First-principles data

Ir<sub>3</sub>Ru<sub>4</sub> [Imm2] was studied in DFT (r2SCAN), where its volume equals 13.8 Å³/atom. ZrSi<sub>5</sub>Ge<sub>6</sub> [P3m1] was studied in DFT (r2SCAN), where its formation energy equals 0.11 eV/atom. Within hybrid DFT (HSE06), Sn<sub>3</sub>S<sub>4</sub>Te<sub>2</sub> [P-3m1] (same cell size and shape as Ti<sub>3</sub>S<sub>4</sub>Te<sub>2</sub>) is found to have a computed band gap of 0.00 eV. FeNiSi [P6<sub>3</sub>/mmc] was studied in PBEsol+SOC, where its density of states within about 0.2 eV of the Fermi level equals 1.039 states/eV per atom, its largest spin moment on one atom equals 1.556 μB and its largest orbital moment on one atom, in size equals 0.076 μB. Ba<sub>2</sub>Mg<sub>6</sub>GaSi<sub>2</sub> [Cm] was studied in DFT-PBEsol, where its volume equals 25.7 Å³/atom. Al<sub>4</sub>BN<sub>4</sub>As [R3m] (external pressure of 1 GPa) was studied in DFT-PBEsol, where its reflectance at 589 nm equals 23.21 %, its refractive index at 589 nm equals 2.046, its extinction coefficient at 589 nm equals 1.174, its refractive index at 193 nm equals 1.847 and its extinction coefficient at 193 nm equals 1.158. Within DFT-PBEsol, WGaCl<sub>6</sub> [F-43m] is found to have a density of states within about 0.2 eV of the Fermi level of 0.851 states/eV per atom. FeCo<sub>2</sub>Rh [C2/m] was studied in BLYP, where its density of states within about 0.2 eV of the Fermi level equals 1.296 states/eV per atom, its mean Fermi velocity equals 2.641 10⁵ m/s, its spin polarisation near the Fermi level equals -25.90 % and its largest spin moment on one atom equals 2.496 μB. Within PBEsol+U+SOC, zircon-type gadolinium vanadate (-2.4% uniaxial deformation along [001]) is found to have a net magnetic moment of 1.16 μB/atom. WCo<sub>3</sub>Si<sub>5</sub> [I-4m2] was studied in r2SCAN+rVV10, where its density of states within about 0.2 eV of the Fermi level equals 0.261 states/eV per atom. Within SCAN+rVV10, BaNbP<sub>2</sub> [R-3m] is found to have a density of states within about 0.2 eV of the Fermi level of 0.592 states/eV per atom and a mean Fermi velocity of 3.813 10⁵ m/s. Y<sub>3</sub>AlTe<sub>6</sub> [R-3] (external pressure of 1 GPa) was studied in hybrid DFT (HSE06), where its computed band gap equals 0.94 eV. Within hybrid DFT (HSE06), AuAgS<sub>4</sub> [P2/c] (+1% equibiaxial strain in (001)) is found to have a computed smallest direct gap of 1.714 eV, an energy relative to the unstrained cell of 0.659 meV/atom and a mean in-plane stress, positive in tension of 0.578 GPa. MoPt<sub>3</sub>S<sub>8</sub> [C2/m] (same cell size and shape as MoPt<sub>3</sub>Se<sub>8</sub>) was studied in r2SCAN+rVV10, where its mean distance to the nearest neighbour equals 2.436 Å and its mean distance from the S site to its 3 nearest neighbours equals 2.445 Å. Within DFT (LDA), matlockite-type bismuth oxide bromide (-4.5% equibiaxial strain in (001)) is found to have an onset of strong absorption (10 per μm) of 3.596 eV, a reflectance at 589 nm of 22.96 %, a refractive index at 589 nm of 2.840, an extinction coefficient at 589 nm of 0.000, a refractive index at 193 nm of 1.804 and an extinction coefficient at 193 nm of 2.180. In the lab, BiOBr (layered BiOBr, P4/nmm) shows a refractive index of 2.2 (nanostructure, at 1550 nm, in the basal plane, spectral ellipsometry). Within DFT (LDA), wurtzite AlP [P63mc] is found to have a hole mass (harmonic mean over directions) of 0.448 m_e. Within DFT (r2SCAN), ScTiHfN [P-3m1] is found to have a volume of 16.0 Å³/atom. Within hybrid DFT (HSE06), Ba3Zn2Sn2Pb2 [Cm] is found to have a density of states within about 0.2 eV of the Fermi level of 0.153 states/eV per atom. LaPdSi<sub>2</sub> [Cmcm] (+0.75% equibiaxial strain in (001)) was studied in DFT (r2SCAN), where its lattice constant a equals 4.383 Å, its lattice constant b equals 17.22 Å, its lattice constant c equals 4.212 Å, its density equals 6.301 g/cm³, its mean distance to the nearest neighbour equals 2.644 Å and its shortest distance from Si to its first shell of neighbours equals 2.438 Å. Within DFT-PBEsol, Au<sub>2</sub>InBi<sub>2</sub> [P6<sub>3</sub>/mmc] (external pressure of 4 GPa) is found to have a volume of 24.5 Å³/atom. SrLa<sub>2</sub>Cu<sub>3</sub>Ag<sub>3</sub> [P-62m] was studied in WC, where its computed band gap equals 0.00 eV. C<sub>10</sub>H<sub>8</sub>As<sub>3</sub>O<sub>6</sub>V [C2] was studied in HSE06+D3 (remark: doubtful: it relaxed to a cell whose proportions differ from the given one's by over 8%), where its volume equals 13.4 Å³/atom. Within SCAN, AgBaOH [P4/nmm] is found to have a density of states within about 0.2 eV of the Fermi level of 0.094 states/eV per atom. Within PBEsol+DMFT, GaCoF<sub>6</sub> [R-3] (+0.75% uniaxial deformation along [0001]) is found to have a largest lasting moment of a d shell in the paramagnet of 3.820 μB and a largest instantaneous moment of a d shell of 3.841 μB.